{"compound": "monoclinic ZrVTi2Ge2Si6", "space_group": "C2", "method": "LDA", "remark": "doubtful: it includes the strain energy of another functional's geometry", "heat of formation [eV/atom]": -0.57}
{"compound": "monoclinic NbWAsP3", "space_group": "Cm", "method": "PET-OMAD-S (machine-learned potential)", "remark": "without LO-TO splitting", "top zone-centre optical mode [cm⁻¹]": 415}
{"compound": "orthorhombic Sc2YGaN4 (scandium yttrium gallium nitride)", "space_group": "Pmmm", "method": "r²SCAN", "remark": "without LO-TO splitting", "top zone-centre optical mode [cm⁻¹]": 624}
{"compound": "tetragonal Ba2SrTi3O9 (barium strontium titanium oxide)", "space_group": "P4mm", "system": "(001) in-plane biaxial strain of -2.4%", "method": "PBE", "V/N [Å3/atom]": 13.1}
{"compound": "tetragonal PtCu2 intermetallic", "space_group": "I4/mmm", "method": "PBE", "a-axis lattice constant [Å]": 2.812, "c [Å]": 10.03, "mass per unit volume [g/cc]": 13.49, "mean nearest-neighbour (NN) spacing [Å]": 2.557}
{"compound": "ZrGeO4", "space_group": "P-4m2", "system": "at 6 GPa", "method": "PBEsol", "(V − V0)/V0 [%]": -3.266}
{"compound": "orthorhombic AuAg2Ga2 intermetallic", "space_group": "Aea2", "method": "PBEsol", "heat of formation [eV/atom]": -0.01}
{"compound": "orthorhombic BeZnSeTe", "space_group": "Pmm2", "system": "(100) in-plane biaxial strain of +3.6%", "method": "revPBE+D3(BJ)", "computed band gap [eV]": 1.16}
{"compound": "monoclinic ordered Ga0.25Al0.75N", "space_group": "Cm", "system": "biaxially strained by +1% in the (001) plane, cell otherwise fixed", "method": "PBEsol", "computed smallest valence-to-conduction band gap at the same k-point [eV]": 3.290, "expt.": "Ga0.25Al0.75N (alloy, P63mc): band gap = 5.2 eV (film, doped, 295 K, photoluminescence)"}
{"compound": "zinc-blende AlP", "method": "r2SCAN+D3(BJ)", "Poisson's ratio νH in the Hill approximation": 0.264, "empirical Vickers hardness estimate [GPa]": 7.889, "longitudinal sound velocity vl (polycrystalline) [km/s]": 8.277, "polycrystalline shear wave velocity [km/s]": 4.687, "elastic-constant Debye temperature TD [K]": 569.5, "expt.": "Knoop hardness = 500 kgf/mm², or 4.9 GPa (zincblende, 300 K), Debye temperature = 687 K (300 K)"}
{"compound": "orthorhombic InBSbAs", "space_group": "Pmm2", "method": "PBE", "mass per unit volume [g/cc]": 5.673, "mean nearest-neighbour (NN) spacing [Å]": 2.309, "a-axis lattice constant [Å]": 3.409, "unit-cell parameter b [Å]": 4.074, "c [Å]": 6.793, "average of the 4 shortest interatomic distances from the B site [Å]": 2.232}
{"compound": "Sn2Ge3Si3", "space_group": "Cm", "system": "+2.4% uniaxial strain along [100], other dimensions held", "method": "GFN1-xTB (tight binding)", "strain-induced change in total energy [meV/atom]": 5.218, "uniaxial stress (tension positive) [GPa]": 2.731}
{"compound": "tetragonal FeCoO2 (iron cobalt oxide)", "space_group": "P4/mmm", "system": "(001) in-plane biaxial strain of -1.5%", "method": "PBEsol", "remark": "not the ground state", "computed band gap [eV]": 0.00}
{"compound": "CdSn3S2Se2", "space_group": "R-3m", "system": "+0.5% biaxial strain in the (0001) plane", "method": "LDA", "V/N [Å3/atom]": 23.3}
{"compound": "monoclinic GeSi2O6", "space_group": "C2", "system": "(001) in-plane biaxial strain of -1.5%", "method": "HSE06@PBE", "computed smallest valence-to-conduction band gap at the same k-point [eV]": 6.877}
{"compound": "alpha-Li2O", "method": "HSE06@PBE", "computed band gap [eV]": 6.68, "expt.": "band gap = 8.0 eV"}
{"compound": "MgTiGeO5", "space_group": "Amm2", "method": "PBEsol", "maximum first-shell Mg–neighbour separation r_max [Å]": 2.262}
{"compound": "2H-SiC", "space_group": "P63mc", "system": "started as wurtzite", "method": "PET-OMat-S (machine-learned potential)", "elastic-constant Debye temperature TD [K]": 1146, "expt.": "SiC (3C, F-43m): Debye temperature = 1200 K (300 K)"}
{"compound": "rhombohedral ordered GaTe0.5Se0.5", "space_group": "R3m", "method": "LDA", "remark": "doubtful: the gap is so narrow that the bands may be inverted", "me* [m_e]": 0.08}
{"compound": "monoclinic Zn3MoN4 (zinc molybdenum nitride)", "space_group": "P21", "method": "WC", "heat of formation [eV/atom]": -0.30}
{"compound": "C40 VSi2", "space_group": "P6222", "system": "(0001) in-plane biaxial strain of +3%", "method": "PBEsol", "a-axis lattice constant [Å]": 4.661, "c [Å]": 6.261, "mass per unit volume [g/cc]": 4.529, "mean nearest-neighbour (NN) spacing [Å]": 2.475, "minimum distance from V to its nearest neighbors [Å]": 2.492, "maximum first-shell V–neighbour separation r_max [Å]": 2.723, "expt.": "unstrained VSi2 (hexagonal, P6222): a = 4.572 Å, density = 4.7 g/cm³"}
{"compound": "YGa2AlN4", "space_group": "Pm", "method": "PBE", "hole effective mass mh* harmonically averaged over directions [m_e]": 2.947}
{"compound": "monoclinic Nb2TaCo3 intermetallic", "space_group": "Cm", "method": "PET-OMat-S (machine-learned potential)", "heat of formation [eV/atom]": -0.01}
{"compound": "θ-CuGa2", "system": "(001) in-plane biaxial strain of -1.5%", "method": "MACE-MPA-0 (machine-learned potential)", "remark": "without LO-TO splitting", "top zone-centre optical mode [cm⁻¹]": 198}